We ran PBE0@PBE on the neutral point defect V(Mg) in spinel Ga2MgO4 (Fd-3m) (28-atom supercell) and found that its computed largest Eg near the Fermi energy is 2.406 eV, its computed energy of the lowest unoccupied state relative to the highest occupied state is 1.889 eV, its total spin moment per cell is 2 Bohr magnetons and its maximum site-projected spin moment is 0.286 Bohr magnetons.

We ran hybrid DFT (HSE06) on a neutral Bi vacancy (site 1 of 2) in GeBi2Sb2Te7 (P3m1) (48-atom cell) (remark: doubtful: the moment doesn't fit the electron count, so bands are partly filled on this k-mesh) and found that its computed largest Eg near the Fermi energy is 0.482 eV, its computed energy of the lowest unoccupied state relative to the highest occupied state is 0.000 eV, its total spin moment per cell is 0.503 Bohr magnetons and its maximum site-projected spin moment is 0.034 Bohr magnetons.

We ran HSE06+D3(BJ)-ATM on Sc2Zn2InGaO8 (Cm) and found that its computed largest Eg near the Fermi energy is 3.469 eV and its computed energy of the lowest unoccupied state relative to the highest occupied state is 3.469 eV.

We ran HSEsol on the point defect Ba(Ca) in CaF4Mn (I4/mcm) (substitution level 1/4) and found that its computed largest Eg near the Fermi energy is 4.845 eV, its computed energy of the lowest unoccupied state relative to the highest occupied state is 4.845 eV, its total spin moment per cell is 20 Bohr magnetons and its maximum site-projected spin moment is 4.204 Bohr magnetons.

When the neutral point defect Se(S) in MoSSe (P-6m2) (24-atom supercell) is calculated with GFN1-xTB (tight binding) (remark: doubtful: it relaxed to a cell whose proportions differ from the given one's by over 8%), the computed largest Eg near the Fermi energy is 0.666 eV and the computed energy of the lowest unoccupied state relative to the highest occupied state is 0.666 eV. Experimentally, MoSSe (P3m1) has a band gap of 1.96 eV (film, 1 layer, 13 K, scanning tunnelling spectroscopy).

When the point defect C(N) (next to 3 In and 1 Sc) in ordered Sc0.5In0.5N (P3m1) (1-in-18 doping, with +3.6% equibiaxial strain parallel to (0001)) is calculated with DFT-LDA (remark: doubtful), the computed largest Eg near the Fermi energy is 0.457 eV.

We ran HSE06@PBE on the neutral point defect Bi(Sb) in a sheet of BiSbTe3 (20-atom supercell) and found that its computed largest Eg near the Fermi energy is 1.240 eV and its computed energy of the lowest unoccupied state relative to the highest occupied state is 1.240 eV.

We ran DFT (PBE) on a neutral Al vacancy in wurtzite AlP (P63mc) (36-atom cell) (remark: doubtful: the moment doesn't fit the electron count, so bands are partly filled on this k-mesh) and found that its computed largest Eg near the Fermi energy is 1.644 eV and its computed energy of the lowest unoccupied state relative to the highest occupied state is 0.000 eV. In the lab, undoped AlP (zinc blende, F-43m) shows a band gap of 2.43 eV (298 K).

We ran hybrid DFT (HSE06) on the neutral point defect V(O) in MgO (R-3m) (biaxial ε∥ = -2.4% on (111), 32 atoms/cell) and found that its computed largest Eg near the Fermi energy is 4.322 eV and its computed energy of the lowest unoccupied state relative to the highest occupied state is 4.322 eV. Experiment gives undoped MgO (Fm-3m) a band gap of 7.7 eV (approximate).

When the neutral point defect Ga(i) in ordered GaTe0.5Se0.5 (P3m1) (48-atom supercell) is calculated with optB88-vdW (remark: doubtful), the computed largest Eg near the Fermi energy is 0.316 eV. In experiments on GaTe0.5Se0.5 (alloy, monoclinic, C2/m), the band gap is 1.8 eV (nanostructure, photoluminescence).

We ran DFT-LDA on CdCuMg4O6 (P2/m) and found that its computed largest Eg near the Fermi energy is 1.538 eV and its computed energy of the lowest unoccupied state relative to the highest occupied state is 0.190 eV.

When the neutral point defect Al(i) in AlGa2P3 (P3m1) (24-atom supercell) is calculated with DFT-LDA, the computed largest Eg near the Fermi energy is 0.542 eV and the computed energy of the lowest unoccupied state relative to the highest occupied state is 0.000 eV.